DFT results

According to r²SCAN, magnesium silver indium selenide (Mg$_2$AgInSe$_4$) (I$\bar{4}$2m) (+1.5% biaxial strain in the (100) plane, other dimensions held) has a static permittivity of 8.5. According to WC, ZrNi$_5$ intermetallic (Cmmm) (+1.6% uniaxial strain along [010]) has a calculated band gap of 0.00 eV. As measured, unstrained ZrNi5 (AuBe5 type, F-43m) has a band gap of 0 eV (a metal, no gap). At the PET-OMat-S (machine-learned potential) level, FePd (I41/amd) shows a volume of 13.9 Å³ per atom. According to PET-OMAD-S (machine-learned potential), ordered Ta$_{0.5}$Nb$_{0.5}$Pt$_4$ (P4/m) has a shear modulus (Hill average) of 89.61 GPa, a Young's modulus (Hill average) of 241.2 GPa, a highest zone-centre vibration of the computed cell of 191.6 cm⁻¹, an energy of mixing from TaPt4 and NbPt4 in the I4/m structure of -0.081 meV/atom, a Poisson's ratio (Hill average) of 0.346 and a longitudinal speed of sound in a polycrystal of 4.375 km/s. At the PBEsol level, NbW$_4$ intermetallic (I4/mmm) (remark: without LO-TO splitting) shows a top optical phonon of 253 cm⁻¹. At the LDA level, ZrNi4Au (F-43m) shows a volume of 12.4 Å³ per atom. According to HSE06+D3(BJ), TiTe2 (P63mc) (+4.5% biaxial strain in the (0001) plane) has a lowest optical phonon at the zone centre (negative if imaginary) of 29.25 cm⁻¹. At the rMS-RPBEl level, ZnIn$_2$SiO$_6$ (R3) shows a calculated band gap of 1.96 eV. According to r²SCAN+D3(BJ), PdO2 (P63mc) (remark: doubtful: two programs disagree under rev-vdW-DF2) has a hole mass (harmonic mean over directions) of 4.042 m_e. According to HSE06, Co$_2$FeGa intermetallic (P4/mmm) has an elastic constant C13 of 77.82 GPa, an elastic constant C33 of 200.2 GPa, an elastic constant C44 of 134.2 GPa, a largest spin moment on one atom of 3.186 μB, a Poisson's ratio (Hill average) of 0.195 and a longitudinal speed of sound in a polycrystal of 5.370 km/s. At the PET-OMAD-S (machine-learned potential) level, copper indium sulfide (R3m) (remark: without LO-TO splitting) shows a top optical phonon of 335 cm⁻¹. In the lab, CuInS2 (I-42d) shows a highest zone-centre phonon of 328 cm⁻¹ (infrared spectroscopy). According to PBEsol, gadolinium orthogallate (R3c) has a hole mass (harmonic mean over directions) of 1.995 m_e, a shear modulus (Hill average) of 72.03 GPa, a Young's modulus (Hill average) of 185.4 GPa, a highest zone-centre vibration of the computed cell of 688.5 cm⁻¹, a largest spin moment on one atom of 6.860 μB and a Poisson's ratio (Hill average) of 0.287. According to rev-vdW-DF2, GaPSiSe (P3m1) has an elastic constant C13 of 13.43 GPa, an elastic constant C33 of 28.95 GPa, an elastic constant C44 of 9.42 GPa and a Poisson's ratio (Hill average) of 0.239. According to r²SCAN+rVV10, TaPt$_3$ intermetallic (Pm$\bar{3}$m) has a volume of 15.5 Å³ per atom. Measurements on TaPt3 (Pmmn) find a volume of 15.39 Å³/atom (diffraction). According to r²SCAN, In$_3$Al$_2$AsSb$_4$ (R3m) (remark: without LO-TO splitting) has a top optical phonon of 351 cm⁻¹. According to BEEF-vdW, Mg$_3$STe$_2$ (Imm2) has a calculated smallest direct gap of 2.117 eV. At the LDA level, Ti6GaO (R-3) shows a density of states within about 0.2 eV of the Fermi level of 0.942 states/eV per atom. At the r²SCAN level, Pt3Au2 (R-3m) (+4.5% shear strain between [11-20] and [0001]) (remark: without LO-TO splitting) shows a top optical phonon of 168 cm⁻¹. At the r²SCAN level, Au2AlBSe4 (I-4) shows a density of 7.220 g/cm³, a mean distance to the nearest neighbour of 2.256 Å, a lattice constant a of 5.740 Å, a lattice constant c of 10.44 Å and a mean distance from the Au site to its 4 nearest neighbours of 2.612 Å. At the r²SCAN level, titanium niobium boride (TiNbB$_4$) (Pmmm) (1 + 1 superlattice) shows a volume of 8.9 Å³ per atom. According to HSE06, CdHgZn4S4Se2 (Cm) has a mean distance from Hg to its 4 nearest neighbours of 2.600 Å and a mean distance from Cd to its 4 nearest neighbours of 2.585 Å. According to SCAN, Ge$_3$Si$_2$C (P3m1) (remark: doubtful: it includes the strain energy of another functional's geometry) has an energy of formation of 0.34 eV per atom. According to r²SCAN, rubidium rhodium telluride (RbRhTe$_2$) (R3m) (remark: doubtful) has a hole mass (harmonic mean over directions) of 0.776 m_e. According to HSE06+D3(BJ), γ-indium monoselenide (R3m) (+2.4% biaxial strain in the (0001) plane, other dimensions held) has a calculated band gap of 0.78 eV. Experimentally, unstrained InSe (γ, R3m) has a band gap of 1.25 eV (single crystal, 298 K, PL peak energy, exfoliated multilayer flake about 20 nm thick, photoluminescence).